Calculations on monoclinic Li₄Ca₃Si₂N₆ [No. 12] with r2SCAN, averaged at 300 K yield a mean hole mass of 0.94 mₑ. With Boltzmann equation in PET-MAD, on a structure that the potential relaxed and DFT didn't, we obtain for reidite (zirconium silicate) [No. 88] (temperature: 300, grain: 20) a share of the lattice thermal conductivity that is tunnelling between modes at 300 K by the Boltzmann equation in a learned potential of 2 %, a share of the heat-carrying phonons' scattering that is by four-phonon collisions at 300 K by the Boltzmann equation in a learned potential of 2 %, a free path beyond which half of the heat is carried at 300 K by the Boltzmann equation in a learned potential of 44.4 nm and a mean lattice thermal conductivity in grains of 20 nm at 300 K by the Boltzmann equation in a learned potential of 6.01 W/(m K). With PBEsol, at 300 K with vibrations, we obtain for orthorhombic Y₃Os [No. 62] a volume at 300 K with vibrations by PBEsol of 25.98 Å³ per atom. With r²SCAN, we obtain for AuCrSeS [R3m] a formation energy of -0.65 eV per atom. With r2SCAN+rVV10, we obtain for rhombohedral K₄HgP₂ [No. 166] a density of 2.84 g/cm³, an energy above competing phases of -52 meV/atom and a cohesive energy of 2.13 eV/atom. Calculations on La2ZnO4 [I4/mmm] with r²SCAN yield a density of 6.60 g/cm³, an energy above competing phases of 69 meV/atom and a cohesive energy of 5.99 eV/atom. With phonons alone in r2SCAN, at 300 K, we obtain for YbRu2As2 [I4/mmm] a mean free path of electrons at 300 K in r2SCAN of 11.1 nm. With G0W0 with spin-orbit coupling, we obtain for CdMoTeO6 [P-421m] a calculated band gap of 5.01 eV. In experiments on CdMoTeO6 (P-421m), the band gap is 3.59 eV (tetragonal). With r²SCAN, we obtain for orthorhombic MgPdSn [No. 62] a volume of 20.8 Å³ per atom. With r²SCAN, we obtain for orthorhombic Ca₂PdPt₂ [No. 71] a density of 9.18 g/cm³, a cohesive energy of 4.84 eV/atom and a states at Fermi level of 0.363 per eV per atom. With r²SCAN, we obtain for monoclinic Rb₃TaO₄ [No. 5] (remark: without LO-TO splitting) a highest zone-center phonon of 834 cm⁻¹. With r²SCAN, we obtain for orthorhombic Na₂SrCdSb₂ [No. 26] a formation energy of -0.78 eV per atom. With r²SCAN, we obtain for orthorhombic NaGe₂N₃ [No. 44] a volume of 12.2 Å³ per atom. Calculations on trigonal LiNi₄Sn₄Ge [No. 156] with r²SCAN yield a resistivity at 300 K of a square wire 8 nm wide in r2SCAN of 14.5 μΩ cm. With DD-r2SCANH with spin-orbit coupling, we obtain for monoclinic SrC₄O₄ (strontium squarate) [No. 15] an excess of the least direct gap over the band gap by DD-r2SCANH of 0.00 eV. With r2SCAN+rVV10, we obtain for tetragonal PdP₄S₄ [No. 86] a formation energy of -0.15 eV per atom. Calculations on orthorhombic HgSO₄ (mercuric sulfate) [No. 31] with DD-r2SCANH with spin-orbit coupling yield a calculated band gap of 4.48 eV. In experiments on HgSO4 (Pmn21), the band gap is 4.13 eV (298 K, UV-Vis-NIR transmittance). With r²SCAN, we obtain for monoclinic HgZnCr₂O₈ [No. 12] a change of the mean refractive index with pressure of 13.16 10⁻³ per GPa, a largest stress-optic coefficient of 92.09 per TPa, a largest acousto-optic figure of merit for longitudinal sound of 59.16 10⁻¹⁵ s³/kg and a largest Brillouin figure n⁷p²/ρv of 1412.4 10⁻⁹ m² s/kg. Calculations on cubic yttrium hydride oxide [No. 216] with r²SCAN yield a density of 4.79 g/cm³, an energy above competing phases of -33 meV/atom and a cohesive energy of 5.60 eV/atom. Calculations on triclinic KAlAs₂O₇ [No. 2] with the Bethe-Salpeter equation (on r2SCAN's bands) yield a total oscillator strength of the first bright exciton of 0.18 per nm³, a height of the lowest singlet exciton above the lowest triplet of 341.4 meV, a best-polarised oscillator strength of the first bright exciton of 0.5 per nm³, a binding energy of the lowest singlet exciton by the Bethe-Salpeter equation of 1.119 eV, a height of the first bright exciton above the lowest singlet of 306 meV and a separation of the lowest singlet from the first that isn't dark of 116 meV. Calculations on hexagonal BaCu [No. 194] with PBEsol with the coupling to phonons yield a Sommerfeld coefficient γ of 2.81 mJ/(mol K²). With r2SCAN+rVV10, we obtain for orthorhombic NaInSe₂ [No. 43] a magnetic moment of 0.00 μB per atom. Calculations on rhombohedral AgRh(CO₃)₂ [No. 167] with r2SCAN+D4 yield a density of 5.10 g/cm³ and an energy above competing phases of -8 meV/atom. With r²SCAN, we obtain for gamma-vanadium dihydride (spin polarization neglected) a density of 4.79 g/cm³, a cohesive energy of 3.35 eV/atom and a states at Fermi level of 0.443 per eV per atom. Experiment gives VH2 (Fm-3m) a density of 4.55 g/cm³ and a cohesive energy of 3.42 eV per atom. With phonons alone in PBEsol, at 300 K, we obtain for tetragonal NaIr₂Si₂ [No. 139] a mean free path of electrons at 300 K of 6.7 nm. Calculations on rhombohedral ScGa₃O₆ [No. 146] with an optimally tuned hybrid (PBE-based, with a spin-orbit correction) yield a calculated excess of the least direct gap over the band gap, by the optimally tuned hybrid of 0.13 eV. Calculations on CsRb2Cl3 [P-3m1] with r²SCAN yield a density of 3.52 g/cm³ and a cohesive energy of 3.22 eV/atom. With r²SCAN, we obtain for LiLaO2 [P21/c] a mean lattice thermal conductivity with one isotope of each element at 300 K by the Boltzmann equation in r2SCAN of 2.63 W/(m K) and a share of the heat-carrying phonons' scattering that is by four-phonon collisions at 300 K by the Boltzmann equation in r2SCAN of 10 %. With r²SCAN, we obtain for triclinic Li₂VWO₆ [No. 1] a formation energy of -2.46 eV per atom. Calculations on hexagonal TmOs₃B₂ [No. 191] with r²SCAN yield a density of 16.03 g/cm³, an energy above competing phases of 72 meV/atom and a states at Fermi level of 0.46 per eV per atom. Calculations on tetragonal LaLu₅RhAg₃ [No. 99] with r²SCAN yield a formation energy of -0.36 eV per atom. With r²SCAN, we obtain for tetragonal CeThRh₂Sb₂ [No. 115] a formation energy of -1.11 eV per atom.